r²SCAN run on Cu finished: mean atomic volume = 12 A^3/atom; vs experimental value: volume = 11.49 Å³/atom (180 K, diffraction)
TPSS run on Al2AsSb (P4/mmm) (remark: doubtful) finished: ⟨v_F⟩ = 6.156 10⁵ m/s